First-principles data

According to r²SCAN, trigonal In₂Mg [P-3m1] has a volume of 24.2 Å³ per atom.
According to a learned potential, on a structure that the potential relaxed and DFT didn't, NaLi3Bi2 [P63/mmc] has a volume by a learned potential, on a structure that it relaxed and DFT didn't of 22.93 Å³ per atom, a formation energy by a learned potential, on a structure that it relaxed and DFT didn't of -0.499 eV per atom and an energy above rivals by a learned potential, on a structure that it relaxed and DFT didn't of 48 meV per atom.
According to r2SCAN+rVV10, tetragonal AgTl₄Te₂I [I4/mcm] has a density of 8.56 g/cm³, an energy above competing phases of 69 meV/atom and a cohesive energy of 2.70 eV/atom.
At the r2SCAN+rVV10 level, tetragonal Hg₃Cl₂ [I4/mmm] shows a volume of 31.7 Å³ per atom.
At the PBEsol, harmonic level, vacancy-ordered double perovskite rubidium hexachlorotellurate(IV) [Fm-3m] (element: Rb) shows a frequency of the lowest optical phonon at the zone's centre by PBEsol (negative if imaginary) of -19 cm⁻¹, a highest phonon at Γ without the LO shift by PBEsol of 286 cm⁻¹, a lowest phonon among the waves that double the cell (negative if imaginary) by PBEsol of -15 cm⁻¹, a most imaginary phonon (negative, or 0 if there is none) by PBEsol of -19 cm⁻¹ and a top of the phonon spectrum by PBEsol of 301 cm⁻¹. When it is measured, the highest zone-centre phonon is 300 cm⁻¹ (powder, Raman).
According to HSE06, trigonal AlMgLiH₆ [P321] has a calculated band gap of 4.54 eV.
At the HSE06 level, orthorhombic Ti₃Y₂O₉ [Pna2₁] shows a calculated least direct gap of 3.91 eV.
At the a fit to the RPA's screening (on r2SCAN's bands) level, tetragonal AlKTe₂ [I4/mcm] shows an inverse range of the screening of 1.15 Å⁻¹.
According to r2SCAN, harmonic, rhombohedral Ba₃NaSbO₆ [R-3c] has a ratio of the lowest phonon gap's upper edge to its lower (1 if there is no gap) by r2SCAN of 1.04, a top of the phonon spectrum by r2SCAN of 615 cm⁻¹, a lowest optical phonon at Γ (negative if imaginary) by r2SCAN of 80 cm⁻¹, a mean frequency of Sb's vibrations by r2SCAN of 234 cm⁻¹, a root-mean-square displacement of Sb along one axis at 298 K by r2SCAN of 0.062 Å and a root-mean-square displacement of Sb along one axis at 0 K by r2SCAN of 0.0296 Å.
At the r²SCAN level, orthorhombic Ga₃AsS₃ [Pmn2₁] shows a formation energy of -0.69 eV per atom.
According to r2SCAN+rVV10, monoclinic NaWO₃(OH)·H₂O [P2₁] has a volume of 9.9 Å³ per atom.
At the r2SCAN+rVV10, from the Fermi surface level, trigonal RuY₂I₂ [P-3m1] shows a mean plasma frequency of 0.98 eV.
At the r²SCAN level, CaAlSiN3 [Cm] shows a density of 3.25 g/cm³ and a cohesive energy of 5.61 eV/atom. In the lab, CaAlSiN3 (Cmc21) shows a density of 3.26 g/cm³ (Eu2+-activated phosphor).
At the r²SCAN level, B20 osmium monosilicide shows a density of 13.46 g/cm³, an energy above competing phases of -2 meV/atom and a cohesive energy of 6.77 eV/atom. In experiments on OsSi (P213), the density is 13.71 g/cm³ (FeSi type).
According to HSE06, tetragonal AlAg₂TlTe₄ [I-4] has a calculated least direct gap of 0.91 eV.
According to r2SCAN+rVV10, α-tricadmium tellurate has a volume of 12.4 Å³ per atom.